DFT results

PET-MAD-S 1.6 (machine-learned potential) run on orthorhombic Cs3KH3Br [Pmmm] finished: mean atomic volume = 36.1 A^3/atom
LDA run on orthorhombic SrSi2 [Pnma] (remark: doubtful: it includes the strain energy of another functional's geometry) finished: heat of formation = -0.35 eV atom⁻¹; vs experiment: SrSi2 (I41/amd): formation enthalpy = -120.9 kJ/mol (298 K, Knudsen effusion mass spectrometry and weight loss)
HSE06 run on PbCd3S4 [Cm], +3% biaxial strain in the (100) plane finished: lattice parameter along the a axis = 15.36 Å, b = 4.386 Å, unit cell dimension c = 7.196 Å, mass density = 5.016 g/cm³, mean nearest-neighbour distance = 2.589 Å, minimum distance from Cd to its nearest neighbors = 2.544 Å
GFN1-xTB (tight binding) run on rhombohedral Ga5P2As2Sb [R3m] finished: B_0 = 61 GPa
HSE06 run on tetragonal AlY2Sc [P4/mmm] finished: heat of formation = -0.21 eV atom⁻¹
MS1 run on hexagonal PrPdSn [P-62m] finished: net magnetization = 0.74 Bohr magnetons per atom
MACE-MPA-0 (machine-learned potential) run on trigonal InGaSbAs [P3m1] finished: wavenumber of the lowest-lying optical phonon at the Brillouin zone centre (negative if imaginary) = 25.57 1/cm
PBEsol+D3(BJ) run on wurtzite MgTe [P63mc] finished: mean atomic volume = 32.8 A^3/atom; vs experiment: volume = 33.00 Å³/atom (diffraction)
PET-OMat-S (machine-learned potential) run on NbIrPb [F-43m] (remark: without LO-TO splitting) finished: top zone-centre optical mode = 179 1/cm
LDA run on tetragonal CdIn2SiAs4 [I-42m] (remark: doubtful: it includes the strain energy of another functional's geometry) finished: heat of formation = -0.14 eV atom⁻¹
HISS+SOC run on tetragonal BiTaO4 [I41/a] finished: theoretical smallest valence-to-conduction band gap at the same k-point = 4.660 eV; vs experiment: BiTaO4 (P-1): band gap = 2.77 eV (powder, UV-visible diffuse reflectance)
r2SCAN+D3(BJ) run on trigonal Zr3SSe5 [P3m1], (0001)-plane biaxial strain: +2% finished: strain component in the direction normal to (0001) = -0.965 %
r2SCAN run on wurtzite AlSb, (0001)-plane biaxial strain: -0.75% finished: strain component in the direction normal to (0001) = 0.325 %
PBEsol run on trigonal Cd3HgZn2S6 [P3m1] finished: Θ_D (elastic) = 234.6 K
PBEsol run on beta-Ga2O3, at 10 gigapascals finished: wavenumber of the lowest-lying optical phonon at the Brillouin zone centre (negative if imaginary) = 103.1 1/cm, average lattice thermal conductivity at 300 K = 20.44 W/m·K, direction-averaged lattice contribution to the thermal conductivity at 300 K with every element isotopically pure = 20.69 W/m·K; vs experiment: Ga2O3 (β, C2/m) at ambient pressure: thermal conductivity = 21 W/(m K)
r2SCAN run on orthorhombic TiSn [Pnma] finished: mass density = 6.852 g/cm³, mean nearest-neighbour distance = 2.758 Å, lattice parameter along the a axis = 7.086 Å, b = 4.180 Å, unit cell dimension c = 5.452 Å, average distance from the Sn site to its 9 nearest neighbors = 2.899 Å
r2SCAN run on trigonal CoCu2In2 [P3m1], at 4 gigapascals (remark: doubtful) finished: wavenumber of the lowest-lying optical phonon at the Brillouin zone centre (negative if imaginary) = 50.02 1/cm
vdW-DF-C09 run on L12 Pt3Sn [Pm-3m], (111)-plane biaxial strain: -0.5% (remark: without LO-TO splitting) finished: top zone-centre optical mode = 184 1/cm
PBEsol run on stannite Cu2ZnGeSe4, -3.6% strain applied along the [100] axis finished: wavenumber of the lowest-lying optical phonon at the Brillouin zone centre (negative if imaginary) = 58.07 1/cm
HISS+SOC run on cubic IrGe2 [Fm-3m] finished: N(E) within ~0.2 eV of E_F = 0.371 states/eV per atom, average Fermi velocity = 7.291 10⁵ m/s
PBEsol run on tetragonal PtCd3 [P4/mmm] finished: N(E) within ~0.2 eV of E_F = 0.325 states/eV per atom, isotropic shear modulus μ (Hill approximation) = 19.19 GPa, Hill Young's modulus E_H = 53.83 GPa, elastic stiffness c11 = 127.6 GPa, elastic stiffness c12 = 68.42 GPa, elastic stiffness c13 = 82.65 GPa
PET-OMat-S (machine-learned potential) run on hexagonal HgS [P63mc] (remark: without LO-TO splitting) finished: top zone-centre optical mode = 268 1/cm; vs experiment: HgS (P3121): highest zone-centre phonon = 342 cm⁻¹ (Raman and infrared spectroscopy)
HSE06 run on HfTiMoCu [Imm2] finished: mean atomic volume = 16.2 A^3/atom
PBEsol run on rhombohedral Sn3PtS7Te [R3m] finished: heat of formation = -0.39 eV atom⁻¹
PBEsol run on orthorhombic Ba3Ca [Pmm2] (remark: doubtful) finished: electrical resistivity at 300 K = 111.0 micro-ohm cm
LDA run on VPd2Au [P4/mmm], -1.5% uniaxial strain along [100] finished: N(E) within ~0.2 eV of E_F = 0.864 states/eV per atom, average Fermi velocity = 4.246 10⁵ m/s
r2SCAN run on hexagonal Sc2GeTe [P63/mmc], +2.4% strain applied along the [11-20] axis finished: wavenumber of the lowest-lying optical phonon at the Brillouin zone centre (negative if imaginary) = 75.49 1/cm
PBEsol run on hexagonal SrAg2Al3 [P6/mmm] finished: wavenumber of the lowest-lying optical phonon at the Brillouin zone centre (negative if imaginary) = 97.55 1/cm
PET-OMAD-S+D3(BJ) (machine-learned potential) run on Zr2N2Se [P63/mmc], +1% biaxial strain in the (0001) plane (remark: without LO-TO splitting) finished: top zone-centre optical mode = 642 1/cm
MS1 run on orthorhombic TiCuGaAl [Pmmm] (remark: doubtful: it includes the strain energy of another functional's geometry) finished: heat of formation = -0.44 eV atom⁻¹
PET-OMat-S (machine-learned potential) run on tetragonal Ti2PtSi2 [P4/mbm] finished: elastic stiffness c44 = 101.3 GPa, ν_VRH = 0.266, speed of sound (longitudinal, polycrystalline) = 6.039 km s⁻¹, transverse acoustic velocity v_T in polycrystalline form = 3.411 km s⁻¹, Θ_D (elastic) = 459.0 K
LDA run on orthorhombic Sc3RuGaAl2Ge2 [Amm2] finished: mean atomic volume = 16.6 A^3/atom